formula & space group & case & experimental value & theory & remark & E$_{vac}$ − E$_{CBM}$ [eV] \\
\hline
(001) Ge$_2$Mg$_6$Si surface & Immm, orthorhombic & film thickness 20.2 Å & - & PBE & - & 3.27 \\
(100) Ga$_2$S$_2$Te surface & I4$_1$md, tetragonal & film thickness 14.5 Å & - & r2SCAN+rVV10 & - & 3.57 \\
GaInSe$_2$ & P3m1, trigonal & atomically thin sheet, 1L nanosheet & - & PBE+D3(BJ) & doubtful & 4.24 \\
(110) NaCl-type strontium telluride surface & - & film thickness 11.7 Å & SrTe (Fm-3m): electron affinity = 2.4 eV (temperature dependence of conductivity and thermionic emission) & HSEsol & - & 2.49 \\
GaInSSe & R3m, rhombohedral & atomically thin sheet, layer count 3 & - & r2SCAN+D4 & doubtful & 3.87 \\
(110) zinc-blende GeSi surface & - & H-terminated 9.8 Å slab & - & r²SCAN & - & 3.32 \\
(11$\bar{2}$0) Ga$_2$InN$_4$Sc surface & P3m1, trigonal & film thickness 8.4 Å & - & PBEsol & - & 3.62 \\
In2BAs3 & Imm2 & (100) surface, 5.9 Å film & - & RPBE & - & 4.34 \\
(010) As$_4$Ga$_5$Sb surface & Cm, monoclinic & film thickness 6.2 Å & - & r²SCAN & - & 4.65 \\
(11$\bar{2}$0) CGe$_2$Si surface & P3m1, trigonal & film thickness 7.1 Å & - & PBEsol & - & 4.57 \\
(11$\bar{2}$0) Si$_3$Sn surface & P3m1, trigonal & H-terminated 6.0 Å slab & - & PBEsol & - & 3.11 \\
Ga3Sb2P & Imm2 & (010) surface, 18.7 Å film & - & PBE & - & 4.03 \\
BaFI & - & atomically thin sheet & - & r²SCAN & - & 2.27 \\
(10$\bar{1}$0) wurtzite zinc oxide surface & P6$_3$mc, hexagonal & film thickness 11.4 Å & electron affinity = 4.6 eV ((10-10) face) & LDA & - & 5.35 \\
(11$\bar{2}$0) AsIn$_3$NSb surface & P3m1, trigonal & film thickness 8.3 Å & - & r²SCAN & - & 4.53 \\
(11$\bar{2}$0) AlAsGaSb surface & R3m, rhombohedral & film thickness 4.2 Å & - & LDA & - & 3.80 \\
CsRbCu2O4 & Amm2 & (010) surface, 10.2 Å film & - & rSCAN & - & 2.95 \\
wurtzite AlAs & P63mc & (10-10) surface, 10.4 Å film & AlAs (F-43m): electron affinity = 3.5 eV (300 K) & HSE06@PBE & - & 3.52 \\
SnGe2 & P3m1 & (11-20) surface, 4.2 Å film, hydrogen-capped & - & PBEsol & - & 3.33 \\
wurtzite InP & P63mc & (11-20) surface, 4.2 Å film & InP (cubic, F-43m): electron affinity = 4.4 eV & HSE06@PBE & - & 3.32 \\
(10$\bar{1}$0) wurtzite mercury selenide surface & - & film thickness 11.3 Å & - & PBEsol & - & 4.99 \\
(100) HfO$_4$W surface & Pmn2$_1$, orthorhombic & film thickness 6.1 Å & - & PBE & - & 3.39 \\
(010) hafnium germanate surface & Cmmm, orthorhombic & film thickness 10.0 Å & - & HSE06@PBE & - & 5.73 \\
(110) zinc-blende gallium arsenide surface & - & film thickness 16.1 Å & electron affinity = 4.07 eV (single crystal, (110) face, photoelectric threshold minus gap) & HSEsol & - & 3.87 \\
(010) Al$_2$AsBi$_2$In surface & Cm, monoclinic & film thickness 8.9 Å & - & PBE & - & 3.73 \\
InGaP2 & P3m1 & (11-20) surface, 8.0 Å film & - & HSE06@PBE & - & 3.49 \\
In3Al2As4Sb & R3m & (11-20) surface, 6.5 Å film & - & PBE & - & 4.57 \\
KBiS2 & - & (11-20) film, about 10 Å thick, with Na for the outermost K & - & WC & - & 3.61 \\
(11$\bar{2}$0) CdMgS$_2$ surface & R3m, rhombohedral & film thickness 6.1 Å & - & HSEsol & - & 3.39 \\
romarchite (tin monoxide) & - & atomically thin sheet, 1L nanosheet & SnO (P4/nmm): electron affinity = 3.8 eV (printed film about 4 nm thick, UPS) & LDA & - & 2.51 \\
(010) CdSe$_3$Zn$_2$ surface & Imm2, orthorhombic & film thickness 12.5 Å & - & PBE & - & 4.35 \\
Cd$_2$ClP & - & (11$\bar{2}$0)-oriented slab, approximately 9 Å thick, indexed in the ordered unit cell, with Bi on the outermost P sites & - & PBE & - & 3.98 \\